{"compound": "BaGa2Te4", "space_group": "Cccm", "system": "on the lattice of SrGa2Te4", "method": "DD-PBE0", "calculated lowest direct bandgap [eV]": 1.291}
{"compound": "LuNi2B2C", "space_group": "I4/mmm", "system": "+1% uniaxial strain along [001]", "method": "r2SCAN", "unit-cell parameter a [angstrom]": 3.428, "lattice constant c [angstrom]": 10.68, "crystal density [g/cc]": 8.631, "average nearest-neighbor distance [angstrom]": 1.843, "shortest Lu–X distance (X in the first shell) [angstrom]": 2.424, "distance from lutetium to the furthest atom in its first coordination sphere [angstrom]": 2.424, "observed": "unstrained LuNi2B2C (I4/mmm): a = 3.464, c = 10.631 Å (diffraction)"}
{"compound": "Ag2ScGaSSe3", "space_group": "P1", "method": "PET-OMAD-S (machine-learned potential)", "enthalpy of formation [eV per atom]": -0.70}
{"compound": "TiCuAl3", "space_group": "P3m1", "method": "r2SCAN+rVV10+SOC", "calculated band gap [eV]": 0.00}
{"compound": "TiSi2-type TiGe2", "system": "+1% biaxial strain in the (001) plane, other dimensions held", "method": "r2SCAN", "lowest optical-branch frequency at the BZ center (negative for an imaginary mode) [cm⁻¹]": 91.67}
{"compound": "CaCd2ZnTe4", "space_group": "R3m", "method": "r2SCAN+SOC", "enthalpy of formation [eV per atom]": -0.78}
{"compound": "InGa4AlP6", "space_group": "P3m1", "method": "PET-MAD-S 1.6 (machine-learned potential)", "remark": "without LO-TO splitting", "highest Γ-point phonon frequency [cm⁻¹]": 455}
{"compound": "Bi2S2Se", "space_group": "R-3m", "method": "rev-vdW-DF2", "lowest optical-branch frequency at the BZ center (negative for an imaginary mode) [cm⁻¹]": 45.51}